DFT results

| formula | space group | case | theory | remark | result | observed |
|---|---|---|---|---|---|---|
| Sn$_{3}$In$_{3}$SrBa$_{2}$H$_{3}$ | R3, No. 146 | - | LDA | - | mean atomic volume 24.0 Å3/atom | - |
| elpasolite YNaCs$_{2}$I$_{6}$ | - | - | GW (G0W0 from r2SCAN) | - | computed minimum direct band gap 5.536 eV | YNaCs2I6 (P21/c): optical gap 3.65 eV (powder, diffuse reflectance) |
| BaSrO$_{4}$ | C2/m, No. 12 | - | r²SCAN | - | enthalpy of formation -2.08 eV/atom | - |
| Al$_{2}$ZnCu$_{4}$Zr | P4/mmm, No. 123 | - | SG4 | - | computed electronic band gap 0.00 eV | - |
| Mo$_{3}$Nb$_{5}$C$_{4}$ | Cm, No. 8 | - | LDA | - | near-Fermi-level density of states (DOS, window half-width ≈ 0.4 eV) 0.447 states/eV per atom | - |
| MnGeAl | P4/nmm, No. 129 | cell parameters taken from MnCoAl | MACE-MPA-0 (machine-learned potential) | without LO-TO splitting | maximum zone-center phonon frequency (no LO-TO splitting) 447 cm⁻¹ | - |
| RhPt | R$\bar{3}$m, No. 166 | - | BEEF-vdW | - | mean atomic volume 15.1 Å3/atom | - |
| Ga$_{2}$SiO$_{5}$ | Pnnm, No. 58 | - | SevenNet-0 (machine-learned potential) | - | G$_{VRH}$ 59.37 GPa; isotropic Young's modulus in the Voigt–Reuss–Hill (VRH) scheme 152.8 GPa; highest Γ-point phonon frequency of the simulation cell 982.1 cm⁻¹; Poisson's ratio (Voigt–Reuss–Hill average) 0.287; longitudinal sound speed in the polycrystalline material 6.838 km/s; speed of sound (shear waves, polycrystal) 3.738 km/s | - |
| Al$_{3}$Cu$_{2}$PdZr$_{3}$ | P$\bar{6}$2m, No. 189 | - | MS2 | - | enthalpy of formation -0.60 eV/atom | - |
| H$_{3}$SBr | R3m, No. 160 | [1$\bar{1}$00] axis strained uniaxially by +1.5% | PET-OMat-S+D3(BJ) (machine-learned potential) | - | mean atomic volume 15.0 Å3/atom | - |
| WVS3Se | P3m1 | +1.5% biaxial strain in the (0001) plane | rVV10 | without LO-TO splitting | maximum zone-center phonon frequency (no LO-TO splitting) 388 cm⁻¹ | - |
| Ba2HFI2 | P-4m2, tetragonal | -0.8% uniaxial strain along [110] | HSE06 | - | computed electronic band gap 4.43 eV | - |
| AlZnPO | Pca2$_{1}$, No. 29 | - | MACE-MPA-0 (machine-learned potential) | - | θ$_{D}$ from the mean sound velocity 411.4 K | - |
| KAlSnO4 | I-4 | - | r2SCAN+D3(BJ)-ATM | - | low-frequency dielectric constant 6.0 | - |
| AlGa$_{3}$P$_{2}$Sb$_{2}$ | R3m, No. 160 | [11$\bar{2}$0] axis strained uniaxially by -1.2% | GGA-PBEsol | - | lowest q = 0 optical phonon frequency ν$_{opt}$ (minus sign if imaginary) 38.15 cm⁻¹ | - |
| Ga$_{3}$In$_{2}$As$_{3}$P$_{2}$ | R3m, No. 160 | - | PET-OMat-S (machine-learned potential) | - | enthalpy of formation -0.28 eV/atom | - |